Compound & Symmetry & Case & Method & Remark & Result & expt. \\
\hline
C$_4$H$_5$BrClN$_3$ & P$\bar{1}$, #2 & (001) in-plane biaxial strain of +4.5%, no out-of-plane cell relaxation & r²SCAN+D3(BJ) & doubtful & direction-averaged hole mass m$_h$ (harmonic mean) 2.525 m_0 & - \\
PtRh$_4$ & I4/m, #87 & - & SevenNet-0 (machine-learned potential) & - & softest optical mode frequency at q = 0 (negative if unstable) 98.13 cm-1 & - \\
BiLa$_2$O$_4$Te$_2$Y & Amm2, #38 & under uniaxial strain of -3% in the [010] direction, other dimensions fixed & DFT (PBEsol) & - & direction-averaged hole mass m$_h$ (harmonic mean) 0.525 m_0; energy relative to the unstrained structure 9.896 meV/atom; σ$_{uniaxial}$ (tensile > 0) -5.174 GPa & - \\
Nb$_2$NiPt & P2/m, #10 & (001)-plane biaxial strain: -0.75% & CHGNet 0.3.0 (machine-learned potential) & - & volume per atom 15.9 Å3/atom & - \\
GaSr$_2$Zn & R3m, #160 & - & PET-OMat-S (machine-learned potential) & - & G$_{Hill}$ 10.16 GPa; VRH-averaged elastic modulus E 26.02 GPa; elastic constant C$_{11}$ 46.91 GPa; elastic constant C$_{12}$ 12.06 GPa; elastic constant C$_{13}$ 9.99 GPa; elastic constant C$_{33}$ 26.74 GPa & - \\
AlCo$_8$Ti$_3$ & P3m1, #156 & - & DFT (PBEsol) & - & electronic density of states near the Fermi level (within about 0.4 eV) 1.273 states/eV per atom; spin polarisation of the electronic states near the Fermi level -13.17 %; largest atomic spin magnetic moment 0.539 μ_B & - \\
C$_7$H$_3$ClN$_2$O$_2$ & P$\bar{1}$, #2 & P = 1.5 GPa & HSE06+D3(BJ) & doubtful & CBM effective mass 5.64 m_0 & - \\
BaO$_6$RuSrTi & F$\bar{4}$3m, #216 & +1.5% [111] uniaxial strain & HSE06 hybrid DFT & - & theoretical E$_{gap}$ 0.00 eV & - \\
C3H7NO2 & P-1 & at 1 GPa & LC-ωPBE & - & theoretical E$_{gap}$ 13.34 eV & - \\
Cl$_3$Ge & R$\bar{3}$, #148 & P = 1 GPa & GW (G0W0@HSE06) & - & theoretical E$_{gap}$ 6.89 eV & - \\
Eu2NiCuAs2 & P-6m2 & - & MACE-MPA-0 (machine-learned potential) & - & volume per atom 20.9 Å3/atom & - \\
In$_2$S$_3$Sb$_2$Te$_3$ & P2/m, #10 & sheared by +1.2% between the [100] and [010] axes & DFT-LDA & - & electronic density of states near the Fermi level (within about 0.2 eV) 0.238 states/eV per atom & - \\
Br$_6$CaKNaSr & R3, #146 & - & AM05 & doubtful: it includes the strain energy of another functional's geometry & formation energy from the elements -1.94 eV/atom & - \\
Ba$_3$BiNa$_3$Sb$_2$ & P$\bar{6}$2m, #189 & sheared by +2.4% between the [11$\bar{2}$0] and [0001] axes & MVS & - & direction-averaged hole mass m$_h$ (harmonic mean) 0.348 m_0 & - \\
chalcopyrite MgSiP2 & I-42d & -3% uniaxial strain along [110] & HSE06 hybrid DFT & - & unit-cell parameter a 5.627 angstrom; lattice parameter c 10.38 angstrom; calculated density 2.312 g cm⁻³; ⟨d$_{NN}$⟩ 2.308 angstrom; shortest Si–X distance (X in the first shell) 2.239 angstrom; maximum distance from Si to its first-shell neighbors 2.248 angstrom & unstrained MgSiP2 (chalcopyrite, I-42d): a = 5.721 Å (298 K), density = 2.296 g/cm³ (X-ray) \\
A15 AuV$_3$ & - & -0.5% [001] uniaxial strain & SCAN & - & electronic density of states near the Fermi level (within about 0.2 eV) 1.536 states/eV per atom & - \\
β-tungsten monoboride & Cmcm, #63 & (001)-plane biaxial strain: +2.4% & r²SCAN+SOC & - & theoretical E$_{gap}$ 0.00 eV & unstrained WB (β, orthorhombic Bf CrB-type, Cmcm): band gap = 0 eV (metallic, no gap) \\
H-type lanthanum disilicate & - & +0.75% [010] uniaxial strain & PET-MAD-S 1.6 (machine-learned potential) & - & volume per atom 13.2 Å3/atom & unstrained La2Si2O7 (P-1): volume = 13.17 Å³/atom (diffraction) \\
WP2 & Cmc21 & - & OFR2 & - & electronic density of states near the Fermi level (within about 0.2 eV) 0.176 states/eV per atom & - \\
Ba$_3$Se$_6$Ta & C2/m, #12 & - & HSE06 hybrid DFT & - & theoretical E$_{gap}$ 0.00 eV & - \\
GeS$_6$Sn$_2$ & P$\bar{3}$m1, #164 & - & rev-vdW-DF2 & without LO-TO splitting & highest-frequency Γ mode without LO–TO splitting 360 cm-1 & - \\
C$_2$TiZr$_2$ & Immm, #71 & (001)-plane biaxial strain: +2% & DFT-LDA & - & electronic density of states near the Fermi level (within about 0.2 eV) 0.520 states/eV per atom & - \\
SeSnTeTl$_2$ & P2$_1$/m, #11 & using the K$_2$SnSeTe cell parameters & r2SCAN meta-GGA & - & real part of the complex refractive index at 589 nm 3.913; absorption index k at 589 nm 1.195; real part of the complex refractive index at 193 nm 0.853; absorption index k at 193 nm 1.586 & - \\
Al$_4$CoNb$_2$ & Cm, #8 & - & r2SCAN meta-GGA & doubtful: the result may have an error that comes from the set-up or the analysis & average first-shell bond length around the Nb site 2.904 angstrom & - \\
manganese tetraboride & Pnnm, #58 & +2.25% [100] uniaxial strain & DFT (PBEsol) & - & volume per atom 7.2 Å3/atom & unstrained MnB4 (C2/m): volume = 7.33 Å³/atom (diffraction) \\
BaLa$_5$Te$_8$ & I$\bar{4}$, #82 & - & DFT (PBEsol) & - & elastic constant C$_{33}$ 107.1 GPa; elastic constant C$_{44}$ 25.58 GPa; isotropic Poisson ratio (VRH) 0.270; aggregate compressional wave velocity V$_P$ 3.664 km s⁻¹; transverse wave speed c$_T$ in a polycrystalline solid 2.058 km s⁻¹; Debye temperature (elastic) 215.1 K & - \\
Cu$_3$Ru$_2$ & R$\bar{3}$m, #166 & - & r2SCAN meta-GGA & - & bulk modulus K 207 GPa & - \\
Ga$_2$S$_2$Te & I4$_1$md, #109 & - & LAK & - & theoretical E$_{gap}$ 2.69 eV & - \\
Ga$_2$Hg$_2$Sr & P4/nmm, #129 & - & r2SCAN meta-GGA & - & volume per atom 23.8 Å3/atom & - \\
A15 AlMo$_3$ & Pm$\bar{3}$n, #223 & -2% [111] uniaxial strain & SG4 & - & electronic density of states near the Fermi level (within about 0.2 eV) 0.432 states/eV per atom; energy relative to the unstrained structure 5.794 meV/atom; σ$_{uniaxial}$ (tensile > 0) -6.023 GPa & - \\
CGeLaZn$_2$ & Cmcm, #63 & (001)-plane biaxial strain: -0.8% & PET-MAD-S 1.6 (machine-learned potential) & - & volume per atom 17.2 Å3/atom & - \\
GePd$_2$SiV$_2$ & Pmc2$_1$, #26 & - & r2SCAN meta-GGA & - & bulk modulus K 130 GPa & - \\